Simulation summary

With DFT (r2SCAN), we obtain for PdAl2O4 (C2/m) an atomic volume of 10.2 Å3/atom. Calculations on W5AuBi (Pm, No. 6) with DFT (r2SCAN) yield an atomic volume of 18.8 Å3/atom. Calculations on LaCuO3 (R-3c) with r²SCAN+U yield an atomic volume of 11.5 Å3/atom. Measurements on it find a volume of 11.54 Å³/atom (diffraction). Calculations on Mn3Os3Ga2 (P-4m2, No. 115) with DFT (r2SCAN) yield an atomic volume of 13.6 Å3/atom.